langasite-type CTAS / HSE06 / volume: 11.9 Å³/atom
MgMnF6 (space group R-3) / r2SCAN+U / volume: 11.7 Å³/atom
tetragonal Sn₂TiO₄ (space group No. 135) / HSE06 / volume: 15.4 Å³/atom
monoclinic PtLa₂CaO₆ (space group No. 14) / r2SCAN / volume: 13.8 Å³/atom
KAuSe2 (space group P4/mbm) / r2SCAN / volume: 27.8 Å³/atom; vs lab value: volume = 27.16 Å³/atom (diffraction)
tetragonal BiInSr (space group No. 129) / r2SCAN+rVV10 / volume: 36.0 Å³/atom
monoclinic Ag₂CsTe₃ (space group No. 11) / r2SCAN+rVV10 / volume: 33.7 Å³/atom
orthorhombic Ga₁₀CoLa₃ (space group No. 71) / PBEsol / volume: 19.8 Å³/atom